DFT results

Within PET-OMAD-S (machine-learned potential), L11 PtCu (space group R-3m) (+1.5% equibiaxial strain in (11-20)) is found to have an energy relative to the unstrained cell of 6.482 meV/atom and a mean in-plane stress, positive in tension of 5.109 GPa. hexagonal diamond Si (space group P63/mmc) (+4.5% shear strain between [1-100] and [0001]) was studied in modified Tersoff (force field) (remark: without LO-TO splitting), where its highest zone-center phonon equals 625 cm⁻¹. As measured, unstrained Si (4-layer polytype, P63/mmc) has a highest zone-centre phonon of 516 cm⁻¹ (powder, Raman at room temperature). Nb2MoCo (space group P4/mmm) (+3.6% [001] uniaxial strain) was studied in GGA-PBEsol, where its density of states within about 0.2 eV of the Fermi level equals 0.912 states/eV per atom, its mean Fermi velocity equals 2.952 10⁵ m/s, its spin polarisation near the Fermi level equals 17.38 %, its largest spin moment on one atom equals 0.997 μB, its energy relative to the unstrained cell equals 14.49 meV/atom and its uniaxial stress, positive in tension equals 8.176 GPa. MoN2 (space group P-6m2) (-2% biaxial strain in the (0001) plane) was studied in r²SCAN, where its lattice constant a equals 2.851 Å, its lattice constant c equals 3.912 Å, its density equals 7.474 g/cm³, its mean distance to the nearest neighbour equals 1.617 Å, its shortest distance from Mo to its first shell of neighbours equals 2.074 Å and its longest distance from Mo to its first shell of neighbours equals 2.074 Å. triclinic magnesium pyrovanadate (+1.6% axial strain along [100] at fixed cross-section) was studied in MACE-MPA-0 (machine-learned potential), where its energy relative to the unstrained cell equals 1.431 meV/atom and its uniaxial stress, positive in tension equals 2.246 GPa. La2Cu2GeSn (space group P-6m2) was studied in r²SCAN (remark: doubtful: the average over energy may be far from the value at the Fermi level itself, and can even change the other way), where its density of states within about 0.2 eV of the Fermi level equals 0.367 states/eV per atom. Within PET-OMat-S (machine-learned potential), ordered Mg0.2Hg0.8S0.6Te0.4 (space group I-4m2) is found to have a lowest optical phonon at the zone centre (negative if imaginary) of 21.18 cm⁻¹. Within r²SCAN+rVV10, ordered VS1.5Te0.5 (space group P3m1) is found to have a density of 4.520 g/cm³, a mean distance to the nearest neighbour of 2.422 Å, a lattice constant a of 3.358 Å, a lattice constant c of 12.25 Å and a mean distance from the V site to its first shell of neighbours of 2.362 Å. LaFe2In2B (space group P4/mmm) was studied in HSE06, where its density of states within about 0.2 eV of the Fermi level equals 0.121 states/eV per atom. Within SOGGA, La4PAsBiSb (space group P2/m) is found to have a density of states within about 0.2 eV of the Fermi level of 0.192 states/eV per atom. 3R-tungsten disulphide (+0.5% [11-20] uniaxial strain) was studied in r²SCAN0, where its calculated smallest direct gap equals 3.067 eV. In the lab, unstrained WS2 (3R, R3m) shows a smallest direct gap of 2.06 eV (77 K, A exciton transition energy, exciton binding not added). Within r²SCAN, MgCdPtO4 (space group Imma) is found to have a volume of 12.2 Å³ per atom. Within GGA-PBEsol, MgIrAgIn (space group F-43m) is found to have a density of states within about 0.2 eV of the Fermi level of 0.398 states/eV per atom, a mean Fermi velocity of 7.945 10⁵ m/s, a shear modulus (Hill average) of 31.77 GPa, a Young's modulus (Hill average) of 88.15 GPa, an elastic constant C11 of 138.9 GPa and an elastic constant C12 of 125.8 GPa. Within GGA-PBEsol, Al5N4As (space group I-4m2) is found to have a volume of 12.3 Å³ per atom. TaIrGe (space group F-43m) was studied in LDA, where its hole mass (harmonic mean over directions) equals 0.663 m_e. Within r²SCAN, Ti4Pt4SiGe3 (space group P-43m) is found to have a volume of 17.4 Å³ per atom. PbHg3ZnS5 (space group R3m) was studied in GGA-PBEsol, where its hole mass (harmonic mean over directions) equals 0.186 m_e. SrMo2Si2C (space group P4/mmm) (shear strain of +3.6% between the [100] and [001] directions) was studied in GGA-PBEsol, where its lowest optical phonon at the zone centre (negative if imaginary) equals 135.0 cm⁻¹. AgInSnS4 (space group I-4) was studied in TASK, where its calculated smallest direct gap equals 2.268 eV. MgYGaSn (space group Pmmm) was studied in MACE-MPA-0 (machine-learned potential), where its lowest optical phonon at the zone centre (negative if imaginary) equals 76.83 cm⁻¹. Within GGA-PBEsol, ordered In0.25Ga0.75Sb (space group P3m1) (remark: doubtful) is found to have a lattice thermal conductivity along the c axis at 300 K of 8.253 W/(m K). NaBaSF (space group P4/nmm) (+3.6% uniaxial strain along [001], other dimensions held) was studied in r²SCAN, where its energy relative to the unstrained cell equals 5.442 meV/atom and its uniaxial stress, positive in tension equals 2.132 GPa. Within r²SCAN+rVV10, WHfSe3Te (space group P3m1) is found to have a bulk modulus of 40 GPa. Within rVV10, h-boron nitride (shear strain of +1.5% between the [0001] and [1-100] directions) (remark: doubtful: the differences between the cells may be largely numerical noise or rounding; without LO-TO splitting) is found to have a highest zone-center phonon of 1325 cm⁻¹. In experiments on unstrained BN (hexagonal layered (h-BN), P63/mmc), the highest zone-centre phonon is 1365 cm⁻¹ (powder, Raman spectroscopy).